Calculated properties

Compound & Symmetry & Case & experiment & Method & Remark & Formation energy [eV/atom] \\
\hline
indium monoantimonide & P4/mmm & Cmmm starting structure & InSb (F-43m): formation enthalpy -30.5 kJ/mol & optB88-vdW & - & 0.1 \\
NaSe₂NbO₇ & Cmcm & - & - & vdW-DF-cx & - & -1.6 \\
2H-germanium carbide & - & B4-type starting model & - & GGA-PBEsol & - & 0.4 \\
strontium monoxide & P6₃/mmc & starting from the P63/mmc structure & SrO (Fm-3m): formation enthalpy -589.1 kJ/mol (298 K) & PBE+D4 & - & -2.7 \\
Sn₂GePb₅ & P3m1 & - & - & r²SCAN & doubtful: it includes the strain energy of another functional's geometry & 0.2 \\
MnNiP & Pnma & - & - & GGA-PBE & - & -0.6 \\
SnGeSiO6 & P2 & - & - & GGA-PBE & - & -1.7 \\
moncheite (platinum ditelluride) & - & - & formation enthalpy -14 kcal/mol (298 K) & LDA & doubtful: it includes the strain energy of another functional's geometry & -0.4 \\
HgZnS₂ & P3m1 & - & - & PET-OMat-S (machine-learned potential) & - & -0.4 \\
PbCdSSe & R3m & - & - & LDA & doubtful: it includes the strain energy of another functional's geometry & -0.5 \\
zinc blende SiGe & - & - & - & r²SCAN+SOC & doubtful: it includes the strain energy of another functional's geometry & 0.0 \\
CsInBrF₂ & Imm2 & - & - & GGA-PBE & - & -2.1 \\
AgScO₂ & P4/mmm & - & - & r²SCAN+D3(BJ) & - & -1.8 \\
CaSrHf₂O₆ & Pmm2 & - & - & MACE-MPA-0 (machine-learned potential) & - & -3.5 \\
AgH₄GaO₄ & P2/m & - & - & PBE+D3(BJ) & - & -1.0 \\
Pb6SiC5 & Cm & - & - & LDA & doubtful: it includes the strain energy of another functional's geometry & 1.2 \\